First-principles data

DFT (r2SCAN) gives Ta3Ir2NiZnAl2 in Amm2 a theoretical density of 13.57 g/cm3, a mean nearest-neighbour (NN) spacing of 2.594 Å, an a-axis length of 2.922 Å, a unit-cell parameter b of 12.64 Å, a c-axis lattice parameter of 7.324 Å and an average distance from the Ta site to its 13 nearest neighbors of 2.834 Å.
DFT (r2SCAN) gives YTi3Al8 in R3m (remark: doubtful) a ρ(300 K) of 47 μΩ·cm.
DFT (r2SCAN) predicts that CaIn2SnO6 in R3 (-0.75% (10-10) biaxial strain) has an atomic volume of 13 Å3/atom.
DFT (r2SCAN) predicts that rhombohedral KNbO3 in R3m (+2% (0001) biaxial strain) has a static k value of 26. Experiment gives unstrained KNbO3 (Amm2) a static permittivity of 700 (293 K, approximate value).
hybrid DFT (HSE06) predicts that Al5AsSb4 in I-4m2 has a calculated bandgap of 1.6 eV.
hybrid DFT (HSE06) predicts that La4Sc in R-3m (at 1 GPa) has an atomic volume of 34 Å3/atom.
PET-MAD-S 1.6 (machine-learned potential) gives ordered In0.2Ga0.8P0.8Sb0.2 in R3m (remark: without LO-TO splitting) a top zone-centre optical mode of 381 1/cm.
rVV10 gives Sn3SeS5 in R3 a lowest q = 0 optical phonon frequency ν_opt (minus sign if imaginary) of 64.45 1/cm.
DFT (PBEsol) gives Ca6S5Se in C2/m an atomic volume of 23 Å3/atom.
DFT (PBEsol) gives BaSr2ZnSi2O8 in P-3m1 an elastic constant C33 of 260.5 GPa, an elastic constant C44 of 45.33 GPa, a Poisson's ratio (Voigt–Reuss–Hill average) of 0.292, a v_L (polycrystal) of 5.962 km/s, a polycrystalline shear wave velocity of 3.231 km/s and a Debye temperature from elastic wave velocities of 456.3 K.
r2SCAN+SOC predicts that In2GaNSb2 in P3m1 has a formation energy of 0.1 eV/atom.
DFT (r2SCAN) predicts that EuMnCoP2 in I-4m2 (remark: doubtful: it relaxed to a cell whose proportions differ from the given one's by over 8%) has a magnetic moment per atom of 1.8 μB/atom.
PET-OMAD-S (machine-learned potential) gives YCu in Pm-3m a K_0 of 72 GPa. In the lab, it shows a bulk modulus of 70.5 GPa (single crystal, from single-crystal elastic constants).
DFT-LDA predicts that Ba2CaO3 in Immm (lattice fixed to that of Ba2SrO3) has a calculated E_g (direct) of 2.096 eV.
PET-OMat-S (machine-learned potential) predicts that ZnLaRu2Ge2 in P4mm has a formation energy of -0.4 eV/atom.
DFT (PBEsol) gives ordered Mg0.25Hg0.75Se0.25Te0.75 in R3m (ε_biax = +1.6% in the (0001) plane, all other strains zero) a lowest q = 0 optical phonon frequency ν_opt (minus sign if imaginary) of 17.52 1/cm.
DFT (PBEsol) gives VAsP in C2/m a K_0 of 147 GPa.
DD-RSH-CAM gives AuGaSe2 in P42/m a calculated bandgap of 3.9 eV.
B3LYP predicts that BeCd2STe2 in Cm has a calculated bandgap of 2.2 eV.
DFT (PBEsol) predicts that MgNi3B in Pm-3m has a formation energy of -0.3 eV/atom.
Vashishta (force field) gives zinc-blende InP in F-43m (-2% (110) biaxial strain) an atomic volume of 25 Å3/atom. Measurements on unstrained InP (F-43m) find a volume of 25.27 Å³/atom (diffraction).
DFT (r2SCAN) predicts that BaCu4As2 in Cmmm (-1.2% (100) biaxial strain) has a lowest q = 0 optical phonon frequency ν_opt (minus sign if imaginary) of 28.68 1/cm.
PBEsol0 gives KNaO6At2 in R3 an atomic volume of 16 Å3/atom.
hybrid DFT (HSE06) gives TiAs in P-6m2 (-3% biaxial strain in the (0001) plane) an atomic volume of 17 Å3/atom.